Simulation summary

Sr₆ScGa(BO₃)₆ [R3̄, No. 148], V_O (q = 0) by r²SCAN → change of the net moment by a vacancy 0.00 μB
TiTa6W5 [Immm] by r²SCAN+rVV10 → density 16.95 g/cm³, energy above competing phases 14 meV/atom, cohesive energy 8.16 eV/atom, states at Fermi level 0.80 per eV per atom
CsBSe₃ [P2₁/c, No. 14], (110) slab by r²SCAN → ionization energy 3.97 eV
bilayer calcium ruthenate [I4/mmm, No. 139] by r²SCAN (remark: the magnetic order is undecided) → magnetic moment 0.34 μB per atom
ZrP2 [Pnma] by r²SCAN → volume 16.8 Å³ per atom; vs lab value: volume 16.69 Å³/atom (diffraction)
La₃Mg₃Ru₂ [C2/m, No. 12] by r²SCAN → bulk modulus 45 GPa
Ca₁₆HfGe₁₅O₄₈ [P1̄, No. 2], (101̄) slab by r²SCAN → surface energy 1.34 J/m²
SrNi₂Ge [P6₃/mmc, No. 194] by r²SCAN+rVV10 → magnetic moment 0.00 μB per atom
IrGe [Pnma], (101) surface by r²SCAN → surface energy 1.76 J/m²
HoAuIn [P6̄2m, No. 189] by r²SCAN → formation energy -0.87 eV per atom
Zn₂SiTe₄ [I4̄, No. 82] by r²SCAN+rVV10 → density 5.46 g/cm³, energy above competing phases 14 meV/atom, cohesive energy 2.93 eV/atom
tin diselenide [I4̄2d, No. 122], (110) slab by r²SCAN+rVV10 → semilocal ionisation energy 5.89 eV, semilocal electron affinity 4.40 eV; vs lab value: SnSe2 (P-3m1): electron affinity 5.18 eV (n-type)
Bi7AlGe8Te20 [P3m1] by r²SCAN+D4 → volume 31.1 Å³ per atom
Ta3Al2C [P4132], (110) surface by RPBE → adsorption energy of O by RPBE -2.267 eV
Au₂TlBi₄ [P4₂/mnm, No. 136], (210) slab by r²SCAN+rVV10 → surface energy 0.48 J/m²
double perovskite Ba₂CaTeO₆ by an estimate of Ce³⁺'s light (r²SCAN+U ΔSCF and a learned potential's force constants) → estimated Stokes shift of Ce³⁺ 0.27 eV, estimated width of each of Ce³⁺'s two emission bands at 300 K 241 meV
Cd₂SiS₄ [I4̄, No. 82] by r²SCAN → volume 23.2 Å³ per atom
La₅AuTe₄ [I4/m, No. 87], (110) slab by r²SCAN+rVV10 → work function 3.03 eV
Cd₂SeS [I4̄2d, No. 122] by r²SCAN+rVV10 → volume 26.6 Å³ per atom
Cs₂AgScCl₆ [Fm3̄m, No. 225], (111) slab by HSE06, as a correction to r²SCAN+rVV10 (remark: about 0.8 eV less on a face of like energy) → ionisation energy by HSE06 7.02 eV, electron affinity by HSE06 2.13 eV
CuCrO2 [R-3m] by r²SCAN+U → magnetic moment 0.00 μB per atom
NaHf₃N₄ [P6₃/mmc, No. 194], (0001) slab by the study of adsorption in HSE06 (starting from r²SCAN's structures) → adsorption energy of H by HSE06 -0.21 eV
ScU₄N₅ [I4/mmm, No. 139] by r²SCAN → calculated band gap 0.00 eV
MgCdSe₂ [P4̄m2, No. 115], temperature: 300, carriers: electrons, doping: 19 by phonons at Γ and the response to a field (r²SCAN+rVV10) → static permittivity, as AMSET was given it 8.0, polar phonon's effective energy 29 meV